Calculated properties

crystal & symmetry & system & theory & electron-phonon resistivity at 300 K [uOhm cm] & observed \\
\hline
Ni3Sn & P63/mmc & - & DFT-PBEsol & 10.9 & resistivity = 6.5 μΩ cm (single crystal, 300 K, resistivity with current along c) \\
TaMo & P4/nmm & 2 + 2 superlattice & DFT-PBEsol & 5.1 & - \\
CaCu5 & P6/mmm & - & DFT-PBEsol & 5.6 & - \\
HfTi2C2N & P-3m1 & - & DFT-r2SCAN & 15.4 & - \\
HfTiC2 & I41/amd & - & DFT-PBEsol & 17.3 & - \\
bct In & - & at 0.5 GPa & DFT-r2SCAN & 9.5 & In (I4/mmm) at ambient pressure: resistivity = 8.4 μΩ cm (293 K) \\
TaRhAl2 & P4/mmm & - & DFT-PBEsol & 17.8 & - \\
antiperovskite Sc3InN & Pm-3m & - & DFT-PBEsol & 20.0 & - \\